Computed values

Within PET-OMat-S (machine-learned potential), Ag2CdI4 (space group I-42m) ((100) biaxial strain, ε∥ = +2.4%, ε⊥ = 0) is found to have a lowest optical phonon frequency at Γ (imaginary shown as negative) of 29.01 cm⁻¹.
Within SevenNet-0 (machine-learned potential), HfTiNi6 (space group Cmmm) is found to have a lowest optical phonon frequency at Γ (imaginary shown as negative) of 89.84 cm⁻¹.
Within r²SCAN+D4, InSe (space group Pnnm) is found to have a lowest optical phonon frequency at Γ (imaginary shown as negative) of 36.64 cm⁻¹, a mean clamped-ion dielectric constant of 10.27 and a mean long-wavelength refractive index of 3.204. As measured, InSe (layered, R3m) has an electronic permittivity of 7 (along c, reflectivity).
Within GGA-PBEsol, Ta2Nb7 (space group C2/m) ((100) biaxial strain, ε∥ = +2%, ε⊥ = 0) is found to have a lowest optical phonon frequency at Γ (imaginary shown as negative) of 66.86 cm⁻¹.
Mo4Se3 (space group R-3m) (lattice parameters set to Bi4Se3 values) was studied in r²SCAN+rVV10, where its lowest optical phonon frequency at Γ (imaginary shown as negative) equals -47.72 cm⁻¹.
NbGa (space group Cmcm) was studied in r²SCAN, where its lowest optical phonon frequency at Γ (imaginary shown as negative) equals 96.88 cm⁻¹.
SiO2 (space group C2221) was studied in r²SCAN+D3(BJ), where its lowest optical phonon frequency at Γ (imaginary shown as negative) equals 55.36 cm⁻¹, its mean clamped-ion dielectric constant equals 2.193 and its mean long-wavelength refractive index equals 1.481. Measurements on SiO2 (amorphous) find an electronic permittivity of 2.13 (293 K, square of refractive index). Measurements on SiO2 (quartz) find a refractive index of 1.544 (at 589 nm, single tabulated index).
Within GGA-PBEsol, PtZn2Si (space group P63/mmc) is found to have a lowest optical phonon frequency at Γ (imaginary shown as negative) of 47.55 cm⁻¹, a basal-plane resistivity due to electron-phonon scattering at 300 K of 15.58 uOhm cm, a phonon contribution to the c-axis resistivity at 300 K of 50.90 uOhm cm, an electron-phonon coupling parameter of 0.424 and an electron mean free path at 300 K of 10.08 nm.
Within PET-OMat-S (machine-learned potential), CsPbCO3F (space group P-6m2) is found to have a lowest optical phonon frequency at Γ (imaginary shown as negative) of -49.34 cm⁻¹.
Li2InGaTe4 (space group I-4) (under 8 GPa) was studied in r²SCAN, where its lowest optical phonon frequency at Γ (imaginary shown as negative) equals 25.82 cm⁻¹, its mean clamped-ion dielectric constant equals 7.027, its mean long-wavelength refractive index equals 2.651 and its Δn (ne − no) equals 0.034.
Within rigid-ion Morse (force field), Mg3ZnGe2O8 (space group R-3m) is found to have a lowest optical phonon frequency at Γ (imaginary shown as negative) of 165.7 cm⁻¹.
Within HSE, SrCo2In2 (space group I4/mmm) is found to have a lowest optical phonon frequency at Γ (imaginary shown as negative) of 68.13 cm⁻¹.
Within GGA-PBEsol, CaAs2O6 (space group P-31m) is found to have a lowest optical phonon frequency at Γ (imaginary shown as negative) of 188.7 cm⁻¹, an average lattice thermal conductivity at 300 K of 15.09 W m⁻¹ K⁻¹, an in-plane (⊥ c) lattice thermal conductivity at 300 K of 19.35 W m⁻¹ K⁻¹, a c-axis lattice thermal conductivity at 300 K of 6.574 W m⁻¹ K⁻¹ and a lattice thermal conductivity (κxx + κyy + κzz)/3 at 300 K with one isotope per element of 15.22 W m⁻¹ K⁻¹.
HfRuCuSi2 (space group I-4m2) (+2.25% biaxial strain in the (001) plane) was studied in HSE, where its lowest optical phonon frequency at Γ (imaginary shown as negative) equals 109.0 cm⁻¹.
Li2CdI4 (space group C2/m) was studied in PET-OMat-S (machine-learned potential), where its lowest optical phonon frequency at Γ (imaginary shown as negative) equals 27.73 cm⁻¹.
Within GGA-PBEsol, TiOsCoGa (space group F-43m) is found to have a lowest optical phonon frequency at Γ (imaginary shown as negative) of 212.5 cm⁻¹.